## B3N2As (I-4m2)
PBEsol on HSE06 bands+SOC results
directionally averaged electron mobility at room temperature: 501.6 cm2/V·s
300 K electron mobility parallel to the basal plane: 682.9 cm2/V·s
electron mobility (∥ c, 300 K): 139.1 cm2/V·s
longitudinal electron mobility (parallel to stress, 300 K): 139.1 cm2/V·s
average μ_e perpendicular to the stress direction at room temperature: 682.9 cm2/V·s
hole mobility at room temperature averaged over x, y and z: 85.53 cm2/V·s

## GaAlN2 (P4/mmm), at 6 GPa
PBEsol on HSE06 bands+SOC results
directionally averaged electron mobility at room temperature: 1083 cm2/V·s
300 K electron mobility parallel to the basal plane: 993.3 cm2/V·s
electron mobility (∥ c, 300 K): 1264 cm2/V·s
measured: Al0.5Ga0.5N (alloy, P63mc): electron mobility 33.6 cm²/(V s) (film, doped, 1.4e+18 carriers per cm³, 295 K, Hall mobility, van der Pauw Hall effect), electron mobility 74 cm²/(V s) (film, 4.4e+18 carriers per cm³, n-type, Si-In co-doped)

## AlBP2 (Pmn21), uniaxial strain ε = +1.6% along [001]
PBEsol on HSE06 bands+SOC results
directionally averaged electron mobility at room temperature: 184.7 cm2/V·s
longitudinal electron mobility (parallel to stress, 300 K): 67.72 cm2/V·s
average μ_e perpendicular to the stress direction at room temperature: 243.2 cm2/V·s
hole mobility at room temperature averaged over x, y and z: 293.6 cm2/V·s
μ_p (∥ stress, 300 K): 135.1 cm2/V·s
μ_p (⊥ stress, avg., 300 K): 372.9 cm2/V·s

## SrGaAs (P3m1)
PBEsol on HSE06 bands+SOC results
directionally averaged electron mobility at room temperature: 80.48 cm2/V·s
300 K electron mobility parallel to the basal plane: 103.7 cm2/V·s
electron mobility (∥ c, 300 K): 34.07 cm2/V·s
hole mobility at room temperature averaged over x, y and z: 263.1 cm2/V·s
in-plane (ab) hole mobility at room temperature: 282.3 cm2/V·s
c-axis hole mobility at room temperature: 224.9 cm2/V·s

## MgZnSSe (R3m), biaxial ε_∥ = -0.8%, (10-10) plane
PBEsol on HSE06 bands+SOC results
directionally averaged electron mobility at room temperature: 433.0 cm2/V·s
mean mobility of electrons parallel to the strained plane at room temperature: 418.9 cm2/V·s
electron mobility μ_e normal to the strain plane at room temperature: 461.2 cm2/V·s
hole mobility at room temperature averaged over x, y and z: 51.25 cm2/V·s
300 K average hole mobility in the plane of the applied strain: 49.64 cm2/V·s
μ_h (300 K, perpendicular to the strained plane): 54.46 cm2/V·s

## β-beryllium oxide
PBEsol on HSE06 bands+SOC results
directionally averaged electron mobility at room temperature: 428.6 cm2/V·s
300 K electron mobility parallel to the basal plane: 402.5 cm2/V·s
electron mobility (∥ c, 300 K): 480.7 cm2/V·s
longitudinal electron mobility (parallel to stress, 300 K): 480.7 cm2/V·s
average μ_e perpendicular to the stress direction at room temperature: 402.5 cm2/V·s

## InAlPAs (R3m), biaxial ε_∥ = +2%, (0001) plane
PBEsol on HSE06 bands+SOC results
directionally averaged electron mobility at room temperature: 2605 cm2/V·s
mean mobility of electrons parallel to the strained plane at room temperature: 2798 cm2/V·s
electron mobility μ_e normal to the strain plane at room temperature: 2219 cm2/V·s
hole mobility at room temperature averaged over x, y and z: 137.6 cm2/V·s
300 K average hole mobility in the plane of the applied strain: 67.84 cm2/V·s

## MgZnO2 (P-4m2), biaxial ε_∥ = -1.5%, (001) plane
PBEsol on HSE06 bands+SOC results
directionally averaged electron mobility at room temperature: 195.6 cm2/V·s
mean mobility of electrons parallel to the strained plane at room temperature: 196.8 cm2/V·s
electron mobility μ_e normal to the strain plane at room temperature: 193.1 cm2/V·s

## silicon phosphide (R-3m), biaxial ε_∥ = -2%, (0001) plane
PBEsol on HSE06 bands+SOC results
directionally averaged electron mobility at room temperature: 295.1 cm2/V·s
mean mobility of electrons parallel to the strained plane at room temperature: 228.7 cm2/V·s
electron mobility μ_e normal to the strain plane at room temperature: 427.9 cm2/V·s

## B2AsSb (P-4m2), uniaxial strain ε = -0.75% along [001]
PBEsol on HSE06 bands+SOC results
remark: doubtful
directionally averaged electron mobility at room temperature: 1123 cm2/V·s
longitudinal electron mobility (parallel to stress, 300 K): 215.3 cm2/V·s
average μ_e perpendicular to the stress direction at room temperature: 1578 cm2/V·s
hole mobility at room temperature averaged over x, y and z: 2259 cm2/V·s
μ_p (∥ stress, 300 K): 2322 cm2/V·s
μ_p (⊥ stress, avg., 300 K): 2228 cm2/V·s

## Ca2SSe (R-3m), uniaxial strain ε = -0.75% along [0001]
PBEsol on HSE06 bands+SOC results
directionally averaged electron mobility at room temperature: 71.56 cm2/V·s
longitudinal electron mobility (parallel to stress, 300 K): 71.67 cm2/V·s
average μ_e perpendicular to the stress direction at room temperature: 71.51 cm2/V·s
hole mobility at room temperature averaged over x, y and z: 36.35 cm2/V·s
μ_p (∥ stress, 300 K): 25.86 cm2/V·s
μ_p (⊥ stress, avg., 300 K): 41.59 cm2/V·s

## ZnSiN2 (R3m), -0.5% biaxial strain in the (10-10) plane
PBEsol on HSE06 bands+SOC results
directionally averaged electron mobility at room temperature: 699.5 cm2/V·s
mean mobility of electrons parallel to the strained plane at room temperature: 629.8 cm2/V·s
electron mobility μ_e normal to the strain plane at room temperature: 838.9 cm2/V·s
hole mobility at room temperature averaged over x, y and z: 61.92 cm2/V·s
300 K average hole mobility in the plane of the applied strain: 64.53 cm2/V·s
μ_h (300 K, perpendicular to the strained plane): 56.69 cm2/V·s